Calculated properties

compound  symmetry  case  method  remark  result  experiment
orthorhombic MgSiN2  #33  Au-on-Mg substitution, 1 in 8  DFT (PBE)  doubtful  total spin magnetic moment of the cell 0.182 μ_B; largest local magnetic moment (spin contribution) 0.057 μ_B  -
Tl2Ga2SSe3  P3m1  -  DFT-LDA  -  calculated E_gap (HOMO-LUMO) 0.033 eV  -
hexagonal BiTeCl  #186  atomically thin sheet, 1 layer  PBE+D3(BJ)  doubtful  E_vac − E_CBM 4.97 eV  -
cubic ZrN  -  neutral vacant Zr site, 54-atom cell  optB88-vdW  -  DOS within ~0.4 eV of EF 0.279 states/eV per atom  -
GeCrTe3  -  sheet  PW91  -  net spin moment 0.60 μB/atom  -
rhombohedral BiCrO3 (bismuth chromium oxide)  #155  -  MACE-MPA-0 (machine-learned potential)  -  volume per atom 13.4 A^3/atom  BiCrO3 (C2/c): volume = 11.79 Å³/atom (130 K, diffraction)
BiFeO3  R3c  -  DFT (PBEsol)  not the ground state  volume per atom 11.5 A^3/atom  volume = 12.36 Å³/atom (296 K, diffraction)
monoclinic InGaScAlO6  #8  -  MACE-MPA-0 (machine-learned potential)  -  Voigt–Reuss–Hill shear modulus 65.29 GPa; E_Hill 169.4 GPa; highest Γ-point phonon frequency of the simulation cell 708.8 cm-1; ν_VRH 0.297; longitudinal sound velocity vl (polycrystalline) 6.858 km s⁻¹; transverse sound velocity vt of the polycrystalline aggregate 3.684 km s⁻¹  -
monoclinic Zr2GeSiO8  #6  -  DFT (PBEsol)  -  volumetric mass density 5.337 g cm⁻³; average nearest-neighbor distance 1.902 Å; cell length a 4.540 Å; unit cell dimension b 3.046 Å; c-axis lattice parameter 9.252 Å; β angle of the conventional unit cell 90.50 degrees  -
rhombohedral BiMnO3 (bismuth manganese oxide)  #161  -  AM05  -  net spin moment 0.80 μB/atom  BiMnO3 (perovskite): saturation moment per atom = 0.72 μB
orthorhombic SbSeI  #62  -  DFT (PBEsol)  -  calculated VBM–CBM gap 1.04 eV  band gap = 1.61 eV (SbSI type)
Pt3PdSi2  C222  neutral Pt vacancy (site 2 of 3), 24-atom cell, from the pure elements  DFT-LDA  doubtful: it includes the strain energy of another functional's geometry  ΔEf 2.17 eV  -